Computed values

## potassium hydroxide [P2_1/c]
HSE06 hybrid DFT results
heat of formation: -1.35 eV per atom
lab value: KOH (monoclinic, P21/m): formation enthalpy -424.7 kJ/mol (298.15 K)

## gray arsenic [R-3m]
PBE, Reuss's bound, as under hydrostatic pressure results
B0: 26 GPa
lab value: bulk modulus 63.1 GPa (298 K)

## CsCl-type TiFe
optB86b-vdW results
mean atomic volume: 12.6 Å^3/atom
lab value: volume 13.18 Å³/atom (diffraction)

## CsCl-type ScAg
rVV10 results
a: 3.443 angstrom
lab value: a = 3.412 Å (diffraction)

## NaClO3 [P213]
DFT (PBE) results
a: 6.707 angstrom
lab value: a = 6.576 Å (single crystal, 298.2 K, X-ray diffraction)

## K2Mn(SO4)2·2H2O [P-1]
rVV10 results
spin moment per Mn atom: 4.16 μB

## α-strontium metasilicate [C2/c]
r2SCAN meta-GGA results
a: 12.346 angstrom
b lattice parameter: 7.152 angstrom
lattice constant c: 10.892 angstrom
unit cell parameter beta: 111.61 degrees
lab value: a = 12.305, b = 7.129, c = 10.861 Å (single crystal, single-crystal diffraction, on the paper's own axes)

## H4 Mg10 O18 Si3 [Pnn2]
revTPSS results
heat of formation: -2.51 eV per atom
lab value: H4 Mg10 O18 Si3 (superhydrous B, Pnnm): formation enthalpy -9328 kJ/mol (298 K, drop-solution calorimetry)

## CsCl-type HfRh
r2SCAN+D4 results
mean atomic volume: 17.1 Å^3/atom
lab value: volume 16.80 Å³/atom (diffraction)

## iron pyroborate [P-1]
HSEsol results
a: 3.224 angstrom
b lattice parameter: 6.096 angstrom
lattice constant c: 9.281 angstrom
interaxial angle alpha: 104.36 degrees
unit cell parameter beta: 90.49 degrees
interaxial angle gamma: 91.70 degrees
lab value: a = 3.239, b = 6.168, c = 9.387 Å (single crystal, single-crystal X-ray diffraction, on the paper's own axes)

## TiAu2 [I4/mmm]
HSE06 hybrid DFT results
heat of formation: -0.46 eV per atom

## rock-salt YbSe [Fm-3m]
r2SCAN0 results
calculated energy band gap: 2.03 eV
lab value: band gap 1.35 eV (lower end of a quoted experimental range)

## PrFe4P12 [Im-3]
vdW-DF-cx results
remark: 4f moments left out
net spin moment: 0.00 μ_B/atom

## CaIrO3 [Cmcm]
r2SCAN+D4 results
a: 3.164 angstrom
b lattice parameter: 9.738 angstrom
lattice constant c: 7.274 angstrom
lab value: a = 3.147, b = 9.869, c = 7.302 Å (298 K, diffraction, on the paper's own axes)

## iron phosphorus trisulfide [C2/m]
B3LYP results
remark: it relaxed far from the starting structure
calculated energy band gap: 2.87 eV

## galena (lead sulphide) [Fm-3m]
r2SCAN+rVV10 results
mean atomic volume: 26.2 Å^3/atom
lab value: volume 26.06 Å³/atom (250 K, diffraction)

## alpha-PdSn2
DFT (PBE) results
lattice constant c: 24.833 angstrom
lab value: a = 6.49, c = 24.39 Å (low-temperature, tI48)

## bismuth telluride iodide [P3m1], after r2SCAN+rVV10 structural relaxation
B3LYP results
remark: it relaxed far from the starting structure
calculated smallest valence-to-conduction band separation at the same k-point: 2.09 eV
lab value: BiTeI (P-3m1): band gap 0.38 eV

## Au2 Zr1 [I4/mmm]
r2SCAN+rVV10 results
heat of formation: -0.64 eV per atom

## bismuth oxyselenide [I4/mmm], at the r²SCAN equilibrium geometry
HSE06 with spin-orbit coupling results
calculated smallest valence-to-conduction band separation at the same k-point: 1.68 eV

## AlB2-type scandium diboride [P6/mmm], at the r²SCAN equilibrium geometry
RPA results
atomisation energy per atom: 5.92 eV per atom

## hemimorphite (Zn4Si2O7(OH)2·H2O)
LAK results
heat of formation: -1.94 eV per atom
lab value: formation enthalpy -3865 kJ/mol for Zn4Si2H4O10, or -2.003 eV/atom (298.15 K, melt solution calorimetry)

## thorium oxytelluride [P4/nmm]
optB88-vdW results
a: 4.148 angstrom
lattice constant c: 7.665 angstrom
lab value: a = 4.128, c = 7.558 Å (diffraction)

## scheelite-type lead(II) molybdate
vdW-DF3-opt2 results
remark: without LO-TO splitting
top zone-centre optical mode: 856 cm⁻¹
lab value: highest zone-centre phonon 876 cm⁻¹ (tetragonal wulfenite, powder, Raman spectroscopy)